Computed values

At the r2SCAN+D3(BJ) level, BaPt2BAs (I4mm) shows a V/N of 19.8 Å^3/atom. At the HSE06 level, Y3PdAg2 (P4/mmm) shows a V/N of 23.3 Å^3/atom. According to PBEsol, Th4N4Cl3F (Cm) has a V/N of 22.1 Å^3/atom. At the PET-OMat-S (machine-learned potential) level, ZnAl₂Se₂S₂ (P2) shows a V/N of 22.8 Å^3/atom. According to r²SCAN, Mg₂AgSb (Fm3̄m) has a V/N of 21.2 Å^3/atom. According to PBEsol, Nb₃Rh (Pm3̄n) has a V/N of 16.6 Å^3/atom. Measurements on it find a volume of 16.73 Å³/atom (diffraction). At the rVV10+U level, ThNBr (P4/nmm) shows a V/N of 21.8 Å^3/atom. At the r2SCAN+SOC level, SrPbCu₂As₂ (P3̄m1) shows a V/N of 21.9 Å^3/atom.